DFT results

ordered Ta2.5Nb2.5Ru [P2/c], superlattice with 2/2 periodicity
functional: DFT-r2SCAN
formation energy per atom: -0.21 eV atom⁻¹

MgZrCo2Ni2 [P-4m2], superlattice with 2/2 periodicity
functional: DFT-r2SCAN
remark: doubtful
formation energy per atom: -0.27 eV atom⁻¹

CuInSeS [Pmm2], 1 + 1 superlattice
functional: DFT-PBEsol
remark: doubtful: the gap is so narrow that the bands may be crossed or inverted
calculated energy gap: 0.04 eV
experiment: CuInSeS (alloy, I-42d): band gap 1.2 eV

zinc metastannate, 2D sheet, bilayer, parallel stacking, O over O
functional: BEEF-vdW
adhesion energy between the two layers: 0.147 J m⁻²

CaMgPN3 [Cm], superlattice with 1/1 periodicity
functional: DFT-r2SCAN
crystal density: 3.074 g cm⁻³
average nearest-neighbor distance: 1.837 Å
unit-cell edge length a: 5.963 Å
b: 10.32 Å
unit-cell edge length c: 4.824 Å
lattice angle β of the conventional cell: 90.17 deg

Zr2Pd4ZnGa [P-6m2], superlattice with 2/2 periodicity
functional: PET-OMAD-S (machine-learned potential)
V/N: 16.7 Å³ per atom

BaHOCl [P63mc]
functional: optPBE-vdW
conduction-band effective mass: 0.43 m_e

ordered Mo0.5W0.5Pt2 [Pmmm], superlattice with 1/1 periodicity
functional: DFT-PBEsol
V/N: 14.9 Å³ per atom

BaAg2Pd [Cmcm]
functional: DFT-PBEsol
formation energy per atom: -0.26 eV atom⁻¹

ZrMnGeC [P-6m2]
functional: PET-OMat-S (machine-learned potential)
C44: 100.6 GPa
max. Γ phonon freq. (computed cell): 585.3 cm-1
Poisson's ratio (Hill): 0.270
longitudinal wave velocity of the polycrystalline aggregate: 5.981 km/s
speed of sound (shear waves, polycrystal): 3.356 km/s
Debye temperature (elastic): 464.1 K

VWB4 [Pmma], superlattice with 2/2 periodicity
functional: DFT (LDA)
remark: doubtful: it includes the strain energy of another functional's geometry
formation energy per atom: -0.45 eV atom⁻¹

TiNbFe3Pt3 [Pmmm], superlattice with 2/2 periodicity
functional: v2-sregTM
remark: doubtful
electronic density of states near the Fermi level (within about 0.4 eV): 0.581 states/eV per atom
electron spin polarization in an energy window around EF: -64.80 %
largest atomic spin magnetic moment: 2.548 μB

Ni2AlSi2 [P-3m1]
functional: SevenNet-l3i5 (machine-learned potential)
C44: 18.43 GPa
max. Γ phonon freq. (computed cell): 413.9 cm-1
Poisson's ratio (Hill): 0.405
longitudinal wave velocity of the polycrystalline aggregate: 6.129 km/s
speed of sound (shear waves, polycrystal): 2.455 km/s
Debye temperature (elastic): 354.7 K

CoCuPtAl2 [Pmn21], superlattice with 2/2 periodicity
functional: DFT-r2SCAN
formation energy per atom: -0.32 eV atom⁻¹

Gd2VAsO8 [I-4m2], superlattice with 1/1 periodicity
functional: optB88-vdW+U+SOC
magnetic moment: 1.16 μB/atom

LaYAl2O6 [P4/mmm], 1 + 1 superlattice
functional: SevenNet-l3i5 (machine-learned potential)
V/N: 10.7 Å³ per atom

AuAlSn [P42/mmc], superlattice with 1/1 periodicity
functional: DFT-r2SCAN
formation energy per atom: -0.16 eV atom⁻¹

Hf2Fe7 [C2/m]
functional: DFT-PBEsol
electronic density of states near the Fermi level (within about 0.4 eV): 1.042 states/eV per atom
electron spin polarization in an energy window around EF: -19.47 %
largest atomic spin magnetic moment: 2.111 μB

ordered Ba0.5Sr0.5Pb2 [P21/m], superlattice with 2/2 periodicity
functional: DFT-PBEsol
VRH shear modulus G: 14.83 GPa
modulus of elasticity (Hill average): 38.75 GPa
Poisson's ratio (Hill): 0.306
longitudinal wave velocity of the polycrystalline aggregate: 2.530 km/s
speed of sound (shear waves, polycrystal): 1.337 km/s
Debye temperature (elastic): 135.8 K

TiIr2 [C2/m]
functional: MACE-MPA-0 (machine-learned potential)
V/N: 14.7 Å³ per atom

In4HgSeTeS [Pm], superlattice with 2/2 periodicity
functional: PET-MAD-S 1.6 (machine-learned potential)
V/N: 26.6 Å³ per atom

Zr2Mn2Zn6CuHg [R3m], superlattice with 1/1 periodicity
functional: DFT-PBEsol
V/N: 14.9 Å³ per atom

Ta8MnFeP2 [P4/m], superlattice with 2/2 periodicity
functional: MS0
electronic density of states near the Fermi level (within about 0.4 eV): 0.769 states/eV per atom
electron spin polarization in an energy window around EF: -9.49 %
largest atomic spin magnetic moment: 1.320 μB

ordered Hf0.5Zr0.5Ge2 [Amm2], superlattice with 1/1 periodicity
functional: PET-MAD-S 1.6 (machine-learned potential)
Debye temperature (elastic): 354.2 K